Crystal, Symmetry, System, Theory, Calculated band-gap energy [eV], observed
BeMg3TeS3, Amm2, -, r²SCAN, 2.66, -
CsRb2Ag3As2, R-3m, "-4.5% biaxial strain in the (0001) plane, other dimensions held", HSE, 1.75, -
ZnSn2SSe2, Cmc21, lattice parameters set to Cd2ZnSSe2 values, GGA-PBEsol, 0.00, -
CoLi3C4, Immm, -, HSE, 0.00, -
SnCu6, R-3m, -, r2SCAN+SOC, 0.00, -
LaNi, Cmcm, "+2% biaxial strain in the (001) plane, other dimensions held", HSE, 0.00, "unstrained LaNi (Cmcm): band gap = 0 eV (a metal, no gap)"
C4MnNTe5, C2/c, -, HSE06+D3(BJ), 0.00, -
C6H6N4O2, P-1, biaxially strained by +1% in the (100) plane, HSE06+D3(BJ), 3.87, -
InZr3N, Pm-3m, -2% axial strain in the [001] direction, HSE, 0.00, -
C16H8N2, P-1, -, DD-PBE0, 3.17, -
chalcopyrite CuGaS2, I-42d, -, HSE, 2.20, "band gap = 2.5 eV (10 K, free-exciton photoluminescence)"
Al2RuSr, Cmcm, -, HSE, 0.00, -
AlGaInP3, P3m1, -, WC, 1.00, -
PbIn6Sr2, P-3m1, -, r2SCAN+rVV10+SOC, 0.00, -
rhombohedral LaGaO3, R-3c, +1.8% shear strain between [0001] and [1-100], WC, 3.51, "unstrained LaGaO3 (orthorhombic perovskite, Pnma): band gap = 4.4 eV"
Mn6MgSe5Te2, R3m, lattice parameters set to MgZn6Se5Te2 values, r²SCAN, 0.00, -
Zn2CuCdO4, P2/m, -, DFT-LDA, 0.00, -
molybdenum triselenide, P21/c, -, r²SCAN, 0.00, -
C2H7ClN4O4Te, P-1, -, HSE06+D3, 3.29, -
magnesium diarsenate, P-1, -, r²SCAN, 3.99, -
Cu2SrO2, I41/amd, +2.25% axial strain in the [110] direction, HSE, 3.17, "unstrained Cu2SrO2 (tetragonal, I41/amd): optical gap = 3.3 eV (direct, approximate)"
PdZrMg, P-62m, -, GGA-PBEsol, 0.00, -
Ru4Ni5Pt, Amm2, -, HSE, 0.00, -
Fe5Pd6Ge, Immm, -, SOGGA11, 0.00, -